TaPd2Pt (P4/mmm) was studied in DFT (PBEsol), where its formation energy per atom equals -0.4 eV/atom.

In experiments on BiPO4 (P21/m) at ambient pressure, the volume is 13.44 Å³/atom (diffraction). Within DFT (PBEsol), BiPO4 (Cmcm) (at 6 GPa) is found to have an atomic volume of 13 A^3/atom.